DFT results

Task: estimate the PET-MAD-S 1.6 (machine-learned potential) result for Y5LuN6 (C2/m).
Answer: V/N 15 Å^3/atom

In the lab, unstrained Cu2ZnSnSe4 (I-42m) shows a volume of 22.93 Å³/atom (diffraction).
Task: estimate the PET-OMAD-S (machine-learned potential) result for stannite Cu2ZnSnSe4 (-1% biaxial strain parallel to (110)).
Answer: V/N 22 Å^3/atom

Q: What does r²SCAN+SOC give for ordered CaS0.25Se0.75 (Pmmm)?
A: The V/N is 25 Å^3/atom.

Task: estimate the DFT-PBEsol result for TaNbGe (Fmmm).
Answer: V/N 17 Å^3/atom

Q: What does DFT-r2SCAN give for SrMgSe2 (R-3m) (+1.5% biaxial strain parallel to (0001))?
A: The V/N is 26 Å^3/atom.

In experiments on Sc3In (P63/mmc), the volume is 23.13 Å³/atom (diffraction).
Task: estimate the vdW-DF-cx result for Ni3Sn-type Sc3In.
Answer: V/N 22 Å^3/atom

Task: estimate the N12 result for CaLa2Zn3 (P4/mmm).
Answer: V/N 25 Å^3/atom

Task: estimate the AM05+SOC result for LaPdTe (P-6m2).
Answer: V/N 24 Å^3/atom

Q: What does DFT-r2SCAN give for CrAs2 (P6_3/mmc)?
A: The V/N is 17 Å^3/atom.

Q: What does MACE-MPA-0 (machine-learned potential) give for InGa2BSb4 (Pm)?
A: The V/N is 28 Å^3/atom.

Task: estimate the LAK result for RbLiSeO4 (F-43m).
Answer: V/N 19 Å^3/atom

Experimentally, BaSiF6 (R-3m) has a volume of 13.08 Å³/atom (diffraction).
Task: estimate the DFT-r2SCAN result for BaSiF6 (R-3m).
Answer: V/N 13 Å^3/atom

Q: What does DFT-PBEsol give for SrAg2GaGe (I4mm)?
A: The V/N is 21 Å^3/atom.

Q: What does r²SCAN+SOC give for LiMgLaPd2 (I-4m2)?
A: The V/N is 20 Å^3/atom.

Q: What does rev-vdW-DF2 give for KGaSnS4 (I-4) (+0.75% biaxial strain in the (001) plane)?
A: The V/N is 28 Å^3/atom.

Q: What does DFT-r2SCAN give for ordered Mg0.5Zn0.5SiAs2 (Pc)?
A: The V/N is 22 Å^3/atom.

Q: What does SevenNet-0 (machine-learned potential) give for AgInGa4Te2S2Se4 (P2)?
A: The V/N is 27 Å^3/atom.

Task: estimate the r²SCAN+D3(BJ)-ATM result for La2OTe2 (Ibam).
Answer: V/N 28 Å^3/atom

Q: What does mBEEF give for MoHgInF6 (P312)?
A: The V/N is 22 Å^3/atom.

Q: What does DFT (LDA) give for Ca3SrNb2O9 (P-3m1)?
A: The V/N is 14 Å^3/atom.

Task: estimate the DFT-HSE06 result for Ti6AlSi (P-6m2).
Answer: V/N 16 Å^3/atom

Task: estimate the DFT-r2SCAN result for NbTa2W3 (P4/mmm).
Answer: V/N 17 Å^3/atom

Task: estimate the B3LYP result for PbGeSi2O8 (Immm).
Answer: V/N 10 Å^3/atom

Measurements on S (Fddd) find a volume of 25.52 Å³/atom (diffraction).
Task: estimate the rVV10 result for S (P3_221) (remark: doubtful: it relaxed to a cell whose proportions differ from the given one's by over 8%).
Answer: V/N 24 Å^3/atom